DFT results

Ag2NaLiZn2Se4 [C222] was studied in hybrid DFT (HSE06), where its computed band gap Eg equals 1.82 eV.
carbon disulphide [R-3c] (at 4 GPa) was studied in HSE06+D3(BJ), where its computed band gap Eg equals 2.83 eV.
Bi3SbSi2O10 [P1] was studied in evGW0@r2SCAN, where its computed band gap Eg equals 4.05 eV.
Within hybrid DFT (HSE06), AlGaBAs3 [P3m1] (-1.5% biaxial strain in the (0001) plane) is found to have a computed band gap Eg of 1.17 eV.
Within hybrid DFT (HSE06), Al5AgNi4 [P4/mmm] is found to have a computed band gap Eg of 0.00 eV.
Within HSE12s+SOC, SnPbGe2Te6 [P312] (+1% biaxial strain in the (0001) plane, other dimensions held) is found to have a computed band gap Eg of 0.00 eV.
Sr4P2ClBr [P2/m] was studied in GAM, where its computed band gap Eg equals 1.63 eV.
Within rVV10, Pt2TiZrCa [I-4m2] is found to have a computed band gap Eg of 0.00 eV.
Within hybrid DFT (HSE06), ZnAlInO4 [R3m] is found to have a computed band gap Eg of 3.61 eV.
ordered AlP0.25As0.25Sb0.5 [I-42m] was studied in TASK, where its computed band gap Eg equals 1.61 eV.
Within TM, LaCu4Pd [F-43m] is found to have a computed band gap Eg of 0.00 eV.
Within hybrid DFT (HSE06), PtAgIrNb [Pmmm] (on the lattice of NbIrRhPt) is found to have a computed band gap Eg of 0.00 eV.
InCdLi2 [F-43m] was studied in hybrid DFT (HSE06), where its computed band gap Eg equals 0.00 eV.
ZrSi2-type hafnium disilicide (at 4 GPa) was studied in hybrid DFT (HSE06), where its computed band gap Eg equals 0.00 eV. When HfSi2 (Cmcm) at ambient pressure is measured, the band gap is 0 eV (metallic, no gap).
ZnP2Te [R3m] was studied in r2SCAN+D3(BJ), where its computed band gap Eg equals 0.20 eV.
ZrTlLiF6 [P312] (+3% biaxial strain in the (0001) plane) was studied in PBEsol0, where its computed band gap Eg equals 7.66 eV.
CdHgTe2 [P-4m2] was studied in hybrid DFT (HSE06), where its computed band gap Eg equals 0.68 eV.
Mg4SbPN6 [Cm] was studied in hybrid DFT (HSE06), where its computed band gap Eg equals 3.51 eV.
Within hybrid DFT (HSE06), ordered W0.5Mo0.5Rh [P4/mmm] is found to have a computed band gap Eg of 0.00 eV.
Mg2CdZnS4 [P-4m2] was studied in DD-RSH-CAM+SOC, where its computed band gap Eg equals 4.15 eV.
Ni2FeGe [Fm-3m] was studied in DFT (PBEsol), where its computed band gap Eg equals 0.00 eV.
Within hybrid DFT (HSE06), TaNbGe [Fmmm] is found to have a computed band gap Eg of 0.00 eV.
AlCd3ScO6 [R3m] was studied in GW (G₀W₀@PBEsol), where its computed band gap Eg equals 1.85 eV.
Within HSE06+D3(BJ), Zr3S2Se4 [P-3m1] (+2% biaxial strain in the (0001) plane) is found to have a computed band gap Eg of 0.89 eV.
Within optB86b-vdW, SnHgYb [P63mc] (remark: 4f levels left out) is found to have a computed band gap Eg of 0.00 eV.
CsNaSe [P4/nmm] was studied in hybrid DFT (HSE06), where its computed band gap Eg equals 3.02 eV.
Li2Ca2SeTeF2 [P4mm] was studied in HISS, where its computed band gap Eg equals 3.17 eV.
Within MN12-SX, cobalt digermanide [Cmce] is found to have a computed band gap Eg of 0.00 eV. In the lab, CoGe2 (phase not stated) shows a band gap of 0 eV (metallic, no gap).
V2Au [C2/m] was studied in hybrid DFT (HSE06), where its computed band gap Eg equals 0.00 eV.
Within hybrid DFT (HSE06), chalcopyrite silver aluminum disulfide is found to have a computed band gap Eg of 3.19 eV. Experimentally, it has a band gap of 3.13 eV (single crystal, room-temperature gap).
CrIr3 [Pm-3m] (+0.75% biaxial strain in the (110) plane) was studied in DFT-LDA, where its computed band gap Eg equals 0.00 eV.
Te2As2S [R-3m] was studied in HISS+SOC, where its computed band gap Eg equals 0.97 eV.